First-principles data

| crystal | symmetry | system | functional | remark | result | measured |
|---|---|---|---|---|---|---|
| alpha-cristobalite SiO2 | P41212 | (001) surface, 10.7 Å film | r²SCAN | doubtful: it includes the strain energy of another functional's geometry | surface energy σ 2.16 J/m² | SiO2 (phase not stated): mean surface energy = 0.307 J/m² (silica) |
| Sb2Te3 | R-3m | two-dimensional crystal, 1-layer-thick film | HSE06+D3(BJ) | - | E_vac − E_VBM 5.10 eV | - |
| Ga4AlN5 | R3m | Cd substituting for Ga (site 2 of 4), 1 in 16 | GGA-PBEsol | - | theoretical maximum gap around the Fermi energy 1.679 eV; theoretical highest occupied to lowest unoccupied eigenvalue gap 0.000 eV | Al0.2Ga0.8N (alloy, P63mc): optical gap = 3.88 eV (film, 298 K, n-type, on sapphire, transmission cut-off near 320 nm, optical transmission) |
| Al2O3 | Pbcn | (100) surface, 10.6 Å film | LDA | doubtful: it includes the strain energy of another functional's geometry | surface energy σ 1.65 J/m² | Al2O3 (phase not stated): mean surface energy = 0.905 J/m² (polycrystal) |
| V2SbTeS | P21/m | - | GGA-PBEsol | - | lattice constant a 6.592 Å; lattice parameter b 3.310 Å; lattice parameter c 9.030 Å; crystallographic density D_x 6.747 g/cm3; ⟨d_NN⟩ 2.452 Å; β angle of the conventional unit cell 106.8 ° | - |
| MgZn2Si3N6 | Cm | - | PBE+D3(BJ) | - | ΔE_f -0.68 eV/atom | - |
| MoSeTe | P-3m1 | two-dimensional crystal, layer count 3 | LDA | - | directional harmonic mean hole mass ⟨1/m_h*⟩⁻¹ 0.839 m0 | - |
| LiAg3Br4 | C2/m | - | GGA-PBE | - | lattice constant a 13.56 Å; lattice parameter b 4.085 Å; lattice parameter c 7.100 Å; crystallographic density D_x 5.573 g/cm3; ⟨d_NN⟩ 2.860 Å; β angle of the conventional unit cell 99.94 ° | - |
| rock-salt MgSe | Fm-3m | - | r²SCAN | - | theoretical maximum gap around the Fermi energy 2.464 eV; theoretical highest occupied to lowest unoccupied eigenvalue gap 2.464 eV | MgSe (zincblende, F-43m): band gap = 4.0 eV |
| Co4NiSi10 | C2/m | Ga substitutional on Si (site 4 of 5), 1 of 30 replaced | LDA | - | DOS within ~0.4 eV of E_F 0.318 states/eV per atom | - |
| Ti3Ta3Al2C4 | P3m1 | neutral vacancy on the C sublattice (site 2 of 4), pure-element reservoirs, 48-atom supercell | GGA-PBEsol | - | energy of formation 2.67 eV | - |
| CsRbCl2 | P4/mmm | Ba substitutional on Rb, +2% (001) epitaxial strain, dopant fraction 1/8 | GGA-PBE | - | substitutional energy 1.05 eV | - |
| hexagonal GaS | - | - | PBE+D3(BJ) | - | theoretical band gap 1.56 eV | band gap = 2.5 eV |
| Ir3RuSe8 | R-3 | - | MACE-MPA-0 (machine-learned potential) | - | B_0 158 GPa | - |
| MnWCoNi | Fmmm | - | MACE-MPA-0 (machine-learned potential) | - | Hill-averaged shear modulus G_H 102.0 GPa; Young's modulus (Voigt–Reuss–Hill average) 259.0 GPa; ω_max(Γ) of the simulation cell 243.8 1/cm | - |
| TiPtSi2 (100) | Pmn21 | slab thickness = 7.1 Å | PET-OMAD-S (machine-learned potential) | - | surface energy σ 1.36 J/m² | - |
| cubic BaSnO3 | - | Fe substitutional on Sn, 25% Fe-doped | HSE | - | theoretical highest occupied to lowest unoccupied eigenvalue gap 0.000 eV; net magnetic moment of the simulation cell (spin only) 4 μ_B; largest local spin magnetic moment μ_spin 3.843 μ_B | - |
| NiPt3Si4 | Pm | - | LDA | - | DOS within ~0.4 eV of E_F 0.278 states/eV per atom | - |
| SnS2 (001) | Fd-3m | slab thickness = 10.4 Å | LAK | - | E_vac − E_VBM 6.27 eV | SnS2 (2H polytype, hexagonal layered, P-3m1): ionisation energy = 6.44 eV (single crystal, (001) face, 300 K, XPS valence band and secondary electron cut-off) |
| YScInN3 (010) | Imm2 | slab thickness = 7.1 Å | r²SCAN | - | E_vac − E_VBM 3.95 eV | - |
| Pt2Pd3 | C2/m | - | LDA | - | mean atomic volume 14.4 Å3/atom | - |
| tetragonal CsO2 | I4/mmm | Rb substitutional on Cs, 1 of 8 replaced | LDA | doubtful: it includes the strain energy of another functional's geometry | substitutional energy 0.11 eV | - |
| Hf2ZrSe3S2Te | - | two-dimensional crystal | PET-MAD-S 1.6 (machine-learned potential) | - | enthalpy of mixing from the two-dimensional end members Hf2ZrS5Te and Hf2ZrSe5Te of the same structure type -0.261 meV per atom | - |
| Ti4TaNbRu6 | Amm2 | - | optB88-vdW | doubtful: it includes the strain energy of another functional's geometry | ΔE_f -0.60 eV/atom | - |
| rhombohedral graphite (C) | R-3m | sheet, 1 layer | HSE03 | doubtful | WF 4.29 eV | C (P63/mmc): work function = 4.8 eV (film, 7 layers, Kelvin probe force microscopy in ultra-high vacuum) |
| Cd3SnTe4 | P4/mmm | In substitutional on Sn, 1 of 4 replaced | r²SCAN | doubtful: the cell's symmetry or starting geometry may have kept it from a lower structure | mean dopant–neighbour distance over the 6 closest atoms 3.048 Å | - |
| TiSnS4 | P2/m | Hf substituting for Ti, 1 in 4 | PBE+D3(BJ) | - | substitutional energy -0.88 eV | - |
| Hf2ZrS3Se3 | - | neutral vacancy on the S sublattice (next to 2 Hf and 1 Zr) in a sheet, 27 atoms/cell | GGA-PBE | - | WF 4.88 eV | - |
| CaBe2Ge2 | Cmme | - | GGA-PBE | - | DOS within ~0.4 eV of E_F 0.153 states/eV per atom | - |
| Ag9Ga2Sn | P-3m1 | - | PET-MAD-S 1.6 (machine-learned potential) | - | ΔE_f 0.04 eV/atom | - |
| LiHS | Ama2 | Zn substituting for Li, 1 in 16 | r2SCAN+rVV10 | - | theoretical maximum gap around the Fermi energy 3.619 eV; theoretical highest occupied to lowest unoccupied eigenvalue gap 0.000 eV | - |
| CdZn2O3 | Cm | - | RPBE | - | mean atomic volume 14.2 Å3/atom | - |